Computed values

Cu2CdCl4 [P-42m] was studied in LDA, where its cell volume per atom equals 21 A^3/atom.
Within G0W0+BSE, Rb2Li2MgZnSe4 [C222] is found to have an index of refraction at 589 nm (excitons included) of 2.208.
Within LDA, Y4Cu2LiAgC2 [I4/mmm] (remark: doubtful: it includes the strain energy of another functional's geometry) is found to have a formation energy per atom of -0.1 eV per atom.
Within BLYP+D3(BJ), Na2CsNbO4 [I-42m] (-3% biaxial strain in the (001) plane, other dimensions held) is found to have an E(ε) − E(0) of 13.41 meV/atom and an average in-plane normal stress (+ tensile, − compressive) of -4.394 GPa.
RbBeCl3 [Cmc21] was studied in HISS, where its computed band-gap energy equals 7.4 eV.
When unstrained ZnS (F-43m) is measured, the volume is 19.84 Å³/atom (diffraction). Within r2SCAN, sphalerite (ZnS) (+2% uniaxial strain along [001]) is found to have a cell volume per atom of 20 A^3/atom.
Within r2SCAN, Cs2MgGeCl6 [Fm-3m] is found to have a frequency of the lowest Γ-point optical mode (negative values denote imaginary frequencies) of 54.24 cm^-1.
Hf4CO3 [P4/mmm] was studied in PBEsol, where its computed band-gap energy equals 0.0 eV.